First-principles data

At the DFT (r2SCAN) level, orthorhombic ordered Cd0.25Hg0.75S0.25Te0.75 (#38) shows a Hill-averaged shear modulus G_H of 12.56 GPa, an E_VRH of 34.31 GPa, a polycrystalline Poisson's ratio ν (Hill average) of 0.366, a longitudinal acoustic velocity (polycrystalline average) of 2.894 km s⁻¹, a shear sound speed (polycrystalline) of 1.331 km s⁻¹ and a θ_D from the mean sound velocity of 139.1 K.
According to PET-OMat-S (machine-learned potential), hexagonal intermetallic MnGa2Al6 (#189) has a Hill-averaged shear modulus G_H of 29.46 GPa, an E_VRH of 79.21 GPa, an elastic constant C11 of 154.7 GPa, an elastic constant C12 of 71.42 GPa, an elastic constant C13 of 61.48 GPa and an elastic constant C33 of 94.94 GPa.
According to PET-OMAD-S (machine-learned potential), triclinic ordered AuIn0.5Al0.5S0.5Se1.5 (#1) has a Hill-averaged shear modulus G_H of 11.81 GPa, an E_VRH of 30.76 GPa, a polycrystalline Poisson's ratio ν (Hill average) of 0.303, a longitudinal acoustic velocity (polycrystalline average) of 2.454 km s⁻¹, a shear sound speed (polycrystalline) of 1.305 km s⁻¹ and a θ_D from the mean sound velocity of 150.3 K.
According to hybrid DFT (HSE06), tetragonal intermetallic ScRh (#123) has a Hill-averaged shear modulus G_H of 72.11 GPa, an E_VRH of 186.9 GPa, a polycrystalline Poisson's ratio ν (Hill average) of 0.296, a longitudinal acoustic velocity (polycrystalline average) of 5.781 km s⁻¹, a shear sound speed (polycrystalline) of 3.110 km s⁻¹ and a θ_D from the mean sound velocity of 406.3 K. Experimentally, ScRh (CsCl type, Pm-3m) has a Debye temperature of 409 K (calorimetric, extrapolated to 0 K).
At the PET-OMAD-S (machine-learned potential) level, Ga3Al5N7P (P3m1) shows a Hill-averaged shear modulus G_H of 88.79 GPa, an E_VRH of 226.2 GPa, an elastic constant C11 of 288.9 GPa, an elastic constant C12 of 114.4 GPa, an elastic constant C13 of 94.95 GPa and an elastic constant C33 of 311.8 GPa.
At the SevenNet-l3i5 (machine-learned potential) level, tetragonal intermetallic Co2NiSn (#123) shows a Hill-averaged shear modulus G_H of 60.75 GPa, an E_VRH of 161.8 GPa, an elastic constant C11 of 215.3 GPa, an elastic constant C12 of 156.1 GPa, an elastic constant C13 of 126.7 GPa and an elastic constant C33 of 202.6 GPa.
According to DFT (PBEsol), monoclinic Mg2SnCdS4 (magnesium tin cadmium sulfide) (#12) (fixed Mg2SnCdSe4 cell) has a Hill-averaged shear modulus G_H of 22.33 GPa, an E_VRH of 56.21 GPa, a polycrystalline Poisson's ratio ν (Hill average) of 0.258, a longitudinal acoustic velocity (polycrystalline average) of 4.261 km s⁻¹ and a shear sound speed (polycrystalline) of 2.432 km s⁻¹.
At the PET-MAD-S 1.6 (machine-learned potential) level, orthorhombic intermetallic LaPdGa2 (#63) shows a Hill-averaged shear modulus G_H of 19.42 GPa, an E_VRH of 53.38 GPa, a polycrystalline Poisson's ratio ν (Hill average) of 0.374, a longitudinal acoustic velocity (polycrystalline average) of 3.597 km s⁻¹, a shear sound speed (polycrystalline) of 1.612 km s⁻¹ and a θ_D from the mean sound velocity of 195.1 K.
At the r2SCAN+D3(BJ) level, CO2 (P42/mnm) (at 4 GPa) shows a Hill-averaged shear modulus G_H of 10.96 GPa, an E_VRH of 29.58 GPa, an elastic constant C11 of 36.63 GPa, an elastic constant C12 of 32.30 GPa and an elastic constant C13 of 27.29 GPa. Measurements on CO2 (solid, Pa-3) at ambient pressure find a Young's modulus of 13.12 GPa (80 K).
According to MACE-MPA-0 (machine-learned potential), cubic intermetallic PuAl3 (#221) (remark: not the ground state) has a Hill-averaged shear modulus G_H of 60.68 GPa, an E_VRH of 143.6 GPa, an elastic constant C11 of 143.6 GPa, an elastic constant C12 of 41.60 GPa, an elastic constant C44 of 68.16 GPa and a polycrystalline Poisson's ratio ν (Hill average) of 0.183.
According to rev-vdW-DF2, cubic germanium telluride (at a pressure of 2 GPa) has a Hill-averaged shear modulus G_H of 45.97 GPa, an E_VRH of 109.5 GPa, an elastic constant C11 of 181.8 GPa, an elastic constant C12 of -2.34 GPa and an elastic constant C44 of 27.73 GPa. When GeTe (R3m) at ambient pressure is measured, the shear modulus is 23.4 GPa (ultrasonic pulse-echo time of flight). When GeTe (rhombohedral, R3m) at ambient pressure is measured, the Young's modulus is 58.5 GPa (ceramic, 300 K, derived from ultrasonic sound velocities).
At the MACE-MPA-0 (machine-learned potential) level, tetragonal intermetallic Ni3Co4Al (#123) shows a Hill-averaged shear modulus G_H of 86.96 GPa, an E_VRH of 226.3 GPa, an elastic constant C11 of 272.7 GPa, an elastic constant C12 of 181.0 GPa, an elastic constant C13 of 146.4 GPa and an elastic constant C33 of 233.1 GPa.
According to PET-OMat-S (machine-learned potential), cubic intermetallic MoCr4Al (#216) has a Hill-averaged shear modulus G_H of 91.31 GPa, an E_VRH of 241.1 GPa, an elastic constant C11 of 338.1 GPa, an elastic constant C12 of 166.3 GPa, an elastic constant C44 of 95.12 GPa and a polycrystalline Poisson's ratio ν (Hill average) of 0.320.
According to PET-OMat-S (machine-learned potential), orthorhombic AsCu3S3Se (#40) has a Hill-averaged shear modulus G_H of 27.66 GPa, an E_VRH of 73.34 GPa, an ω_max(Γ) of the simulation cell of 309.3 cm-1, an energy difference ΔE with respect to the Cm ordered configuration of 3.047 meV atom⁻¹, a polycrystalline Poisson's ratio ν (Hill average) of 0.326 and a longitudinal acoustic velocity (polycrystalline average) of 4.769 km s⁻¹.
According to SevenNet-0 (machine-learned potential), PtCuO2 (R-3m) has a Hill-averaged shear modulus G_H of 52.51 GPa, an E_VRH of 141.3 GPa, an elastic constant C11 of 165.5 GPa, an elastic constant C12 of 113.2 GPa, an elastic constant C13 of 86.96 GPa and an elastic constant C33 of 635.1 GPa.
According to EAM (force field), tetragonal intermetallic ZrPt5Cu2 (#139) has a Hill-averaged shear modulus G_H of 35.02 GPa, an E_VRH of 98.67 GPa, an elastic constant C11 of 225.9 GPa, an elastic constant C12 of 155.1 GPa, an elastic constant C13 of 170.0 GPa and an elastic constant C33 of 188.4 GPa.
At the EAM (force field) level, tetragonal intermetallic Ag8Co (#139) (remark: not the ground state) shows a Hill-averaged shear modulus G_H of 36.66 GPa, an E_VRH of 99.18 GPa, an elastic constant C11 of 171.2 GPa, an elastic constant C12 of 64.70 GPa, an elastic constant C13 of 99.61 GPa and an elastic constant C33 of 140.8 GPa.
According to PET-MAD-S 1.6 (machine-learned potential), orthorhombic CdHg3BeSe5 (cadmium mercury beryllium selenide) (#44) has a Hill-averaged shear modulus G_H of 18.16 GPa, an E_VRH of 48.78 GPa, a polycrystalline Poisson's ratio ν (Hill average) of 0.343, a longitudinal acoustic velocity (polycrystalline average) of 3.303 km s⁻¹, a shear sound speed (polycrystalline) of 1.614 km s⁻¹ and a θ_D from the mean sound velocity of 180.7 K.
According to SevenNet-0 (machine-learned potential), NiAl2B2 (P4/mbm) has a Hill-averaged shear modulus G_H of 48.65 GPa, an E_VRH of 129.7 GPa, an elastic constant C11 of 216.2 GPa, an elastic constant C12 of 117.8 GPa, an elastic constant C13 of 76.92 GPa and an elastic constant C33 of 198.1 GPa.
At the PET-MAD-S 1.6+D3(BJ) (machine-learned potential) level, orthorhombic AtNZr (#59) shows a Hill-averaged shear modulus G_H of 27.53 GPa, an E_VRH of 67.82 GPa and a polycrystalline Poisson's ratio ν (Hill average) of 0.232.
According to PET-OMAD-S (machine-learned potential), ZrNbGa (I4/mmm) has a Hill-averaged shear modulus G_H of 38.56 GPa, an E_VRH of 104.7 GPa, an elastic constant C11 of 143.1 GPa, an elastic constant C12 of 130.9 GPa, an elastic constant C13 of 80.57 GPa and an elastic constant C33 of 233.4 GPa.
According to DFT (PBEsol), cubic AlBa2O6Sb (#225) has a Hill-averaged shear modulus G_H of 103.4 GPa, an E_VRH of 255.8 GPa, an elastic constant C11 of 255.6 GPa, an elastic constant C12 of 115.4 GPa, an elastic constant C44 of 134.1 GPa and a polycrystalline Poisson's ratio ν (Hill average) of 0.237.
According to EAM (force field), Au7Ni2 (P-31m) has a Hill-averaged shear modulus G_H of 34.40 GPa, an E_VRH of 96.53 GPa, an elastic constant C11 of 223.4 GPa, an elastic constant C12 of 143.5 GPa, an elastic constant C13 of 130.4 GPa and an elastic constant C33 of 234.7 GPa.
At the Stillinger-Weber (force field) level, monoclinic ordered Hg0.75Zn0.25Se0.75Te0.25 (#6) shows a Hill-averaged shear modulus G_H of 20.27 GPa, an E_VRH of 53.97 GPa, a polycrystalline Poisson's ratio ν (Hill average) of 0.331, a longitudinal acoustic velocity (polycrystalline average) of 3.249 km s⁻¹, a shear sound speed (polycrystalline) of 1.632 km s⁻¹ and a θ_D from the mean sound velocity of 179.2 K.
At the SevenNet-0 (machine-learned potential) level, trigonal NaTi2Cl6 (sodium titanium chloride) (#162) shows a Hill-averaged shear modulus G_H of 3.55 GPa, an E_VRH of 9.96 GPa, an elastic constant C11 of 25.30 GPa, an elastic constant C12 of 18.65 GPa, an elastic constant C13 of 12.16 GPa and an elastic constant C33 of 22.44 GPa.
At the MACE-MPA-0 (machine-learned potential) level, Ti2TaMo5 (P42/mmc) shows a Hill-averaged shear modulus G_H of 60.49 GPa, an E_VRH of 165.8 GPa, an ω_max(Γ) of the simulation cell of 251.5 cm-1, an energy difference ΔE with respect to the I4/mmm ordered configuration of 1.058 meV atom⁻¹, a polycrystalline Poisson's ratio ν (Hill average) of 0.370 and a longitudinal acoustic velocity (polycrystalline average) of 5.494 km s⁻¹.
At the PBEsol+D3(BJ) level, rhombohedral KLiTlSb (potassium lithium thallium antimonide) (#160) shows a Hill-averaged shear modulus G_H of 11.12 GPa, an E_VRH of 28.63 GPa, an elastic constant C11 of 45.53 GPa, an elastic constant C12 of 19.02 GPa, an elastic constant C13 of 16.60 GPa and an elastic constant C33 of 22.23 GPa.
At the MACE-MPA-0 (machine-learned potential) level, V3MoC4 (I4/mmm) shows a Hill-averaged shear modulus G_H of 180.7 GPa, an E_VRH of 462.0 GPa, an ω_max(Γ) of the simulation cell of 631.7 cm-1, an energy difference ΔE with respect to the P4/mmm ordered configuration of -1.770 meV atom⁻¹, a polycrystalline Poisson's ratio ν (Hill average) of 0.278 and a longitudinal acoustic velocity (polycrystalline average) of 9.454 km s⁻¹.
According to Stillinger-Weber (force field), rhombohedral Hg6S3Se2Te (#160) has a Hill-averaged shear modulus G_H of 19.00 GPa, an E_VRH of 51.24 GPa, an elastic constant C11 of 81.00 GPa, an elastic constant C12 of 44.42 GPa, an elastic constant C13 of 41.62 GPa and an elastic constant C33 of 89.89 GPa.
At the PET-OMat-S (machine-learned potential) level, Ti3Ta3Si4 (Amm2) shows a Hill-averaged shear modulus G_H of 112.2 GPa, an E_VRH of 277.2 GPa, a polycrystalline Poisson's ratio ν (Hill average) of 0.235, a longitudinal acoustic velocity (polycrystalline average) of 6.156 km s⁻¹, a shear sound speed (polycrystalline) of 3.624 km s⁻¹ and a θ_D from the mean sound velocity of 479.4 K.
At the rev-vdW-DF2 level, tetragonal SSeTi (#115) shows a Hill-averaged shear modulus G_H of 10.83 GPa, an E_VRH of 27.75 GPa, an elastic constant C11 of 58.42 GPa, an elastic constant C12 of 8.10 GPa and an elastic constant C13 of 10.74 GPa.
According to PET-OMAD-S (machine-learned potential), Ir2PbB2 (I4/mmm) has a Hill-averaged shear modulus G_H of 16.92 GPa, an E_VRH of 49.00 GPa, an elastic constant C11 of 224.6 GPa, an elastic constant C12 of 143.3 GPa, an elastic constant C13 of 110.7 GPa and an elastic constant C33 of 236.1 GPa.